Simulation summary

When SnWC₂ [P3m1] is calculated with PET-OMat-S (machine-learned potential), the C11 is 175.4 GPa, the C12 is 99.04 GPa, the C13 is 68.73 GPa, the C33 is 190.2 GPa and the C44 is -2.38 GPa. When TiVMnFe [P4mm] (at 5 GPa) is calculated with PBEsol, the avg. Fermi velocity v_F is 3.594 10⁵ m/s. When zinc blende ZnSe [F4̄3m] is calculated with PBE, the hole effective mass (harmonic mean over directions) is 0.221 mₑ. As measured, it has a hole mass of 0.6 m_e (zincblende, 300 K). We ran GFN1-xTB (tight binding) on TaSi₃C₄ [P3m1] and found that its incompressibility is 179 GPa. When A-site-ordered Mn₂LaBaO₆ (no spin) is calculated with PBE, the electronic DOS in a window of about ±0.2 eV centered on the Fermi energy is 1.125 states/eV per atom and the energy difference ΔE with respect to the ferromagnetically initialised state is 1180 meV per Mn atom. We ran PBEsol on ordered In₀.₅Al₀.₅Sb [P3m1] (+1.5% uniaxial strain along [11-20], other dimensions held) (remark: without LO-TO splitting) and found that its ω_max(Γ) is 301 cm-1. When Tl₂Ag₂AsCl [Pmn2₁] (-2% uniaxial strain along [001]) is calculated with PET-MAD-S 1.6 (machine-learned potential), the strain energy is 0.782 meV atom⁻¹ and the σ_uniaxial (tensile > 0) is -0.458 GPa. We ran LDA on Al₂S₃ [P6₁] (at 2 GPa) and found that its unit-cell parameter a is 6.336 Å, its unit cell dimension c is 16.66 Å, its theoretical density is 2.583 g cm⁻³, its mean distance to the closest neighbouring atom is 2.233 Å and its average S-site bond length (3 nearest neighbors) is 2.297 Å. Measurements on Al2S3 (P61) at ambient pressure find a = 6.423, c = 17.83 Å (single crystal, X-ray diffraction) and a density of 2.32 g/cm³ (single crystal). We ran MACE-MPA-0 (machine-learned potential) on In₃PSb₂ [Cmcm] (remark: doubtful: the cells may differ in a second way, such as a distortion that only some of them made, so their differences needn't come from the stated change) and found that its highest Γ-point phonon frequency of the simulation cell is 270.1 cm-1 and its configurational energy (I4/mmm ordering taken as zero) is -24.80 meV atom⁻¹. We ran PBE on NiO [Fm3̄m] (remark: doubtful) and found that its electronic DOS in a window of about ±0.2 eV centered on the Fermi energy is 0.945 states/eV per atom, its avg. Fermi velocity v_F is 4.106 10⁵ m/s, its G_VRH is 49.84 GPa, its Young's modulus (Voigt–Reuss–Hill average) is 138.5 GPa, its C11 is 295.1 GPa and its C12 is 165.7 GPa. Measurements on NiO (Fm-3m) find a shear modulus of 84 GPa (298 K, fully dense), a Young's modulus of 231.9 GPa (single crystal, 298 K), a C11 of 334 GPa (read from graph) and a C12 of 125 GPa (NaCl-type, 296 K). We ran PET-OMAD-S (machine-learned potential) on TiRb₂Cl₄Br₂ [Imm2] and found that its G_VRH is 7.05 GPa, its Young's modulus (Voigt–Reuss–Hill average) is 17.93 GPa, its Poisson's ratio (Voigt–Reuss–Hill average) is 0.272, its longitudinal wave speed c_L in a polycrystal is 2.590 km/s, its transverse sound velocity v_t of the polycrystalline aggregate is 1.450 km/s and its Debye temperature (elastic) is 157.1 K. We ran PBE on Pt₃Fe₅ [Cmmm] and found that its magnetic moment per atom is 1.87 μB per atom. When ordered In₀.₇₅Ga₀.₂₅Se [P3m1] is calculated with PBEsol+D3(BJ) (remark: doubtful: it includes the strain energy of another functional's geometry), the ΔE_f is -0.43 eV atom⁻¹. We ran LDA on Zr₁₀SiAsSb₆ [P3̄1m] (+2% uniaxial strain along [0001]) and found that its volume per atom is 20.4 Å3/atom. We ran PBE on CdMgSTe [R3m] (+3% biaxial strain in the (10-10) plane, other dimensions held) (remark: doubtful) and found that its ε(0) is 10.6. We ran PBEsol on AlRu₅Ta₂Ti₂ [Amm2] (-2% uniaxial strain along [001]) and found that its strain energy is 5.303 meV atom⁻¹ and its σ_uniaxial (tensile > 0) is -5.699 GPa. We ran PBE on AlTaO4 [Pbcn] (+1% uniaxial strain along [010]) and found that its hole effective mass (harmonic mean over directions) is 1.464 mₑ. When SnTaSe₄ [P2/m] (+1.5% uniaxial strain along [001]) is calculated with r2SCAN (remark: doubtful: it includes the strain energy of another functional's geometry), the strain energy is 2.099 meV atom⁻¹. When a two-dimensional (2D) nanosheet of As₂SeS₂ is calculated with PBE, the unit-cell parameter a is 4.668 Å, the lattice constant b is 12.33 Å, the mean distance to the closest neighbouring atom is 2.315 Å, the distance between the outermost atomic planes is 2.962 Å, the minimum first-shell distance around S is 2.278 Å and the longest S–neighbour distance in the first coordination sphere is 2.306 Å. When Ti2VSnSe8 [P-3m1] (-2.4% biaxial strain in the (0001) plane) is calculated with PBE+D3(BJ), the volume per atom is 20.8 Å3/atom. We ran MACE-MPA-0 (machine-learned potential) on GeSi₂N₄ [P2₁/m] and found that its ΔE_f is -0.81 eV atom⁻¹. When TiCoIrSi₆ [P3m1] (at 4.5 GPa) is calculated with PET-MAD-S 1.6 (machine-learned potential), the volume per atom is 14.3 Å3/atom. When ZrN [P6₃/mmc] (+0.5% uniaxial strain along [0001]) is calculated with PBEsol, the electronic DOS in a window of about ±0.2 eV centered on the Fermi energy is 0.383 states/eV per atom, the avg. Fermi velocity v_F is 4.596 10⁵ m/s, the strain energy is 0.531 meV atom⁻¹ and the σ_uniaxial (tensile > 0) is 2.615 GPa. We ran PBEsol on WNb₃O₈ [Cmmm] (at 12 GPa) and found that its volume per atom is 11.0 Å3/atom.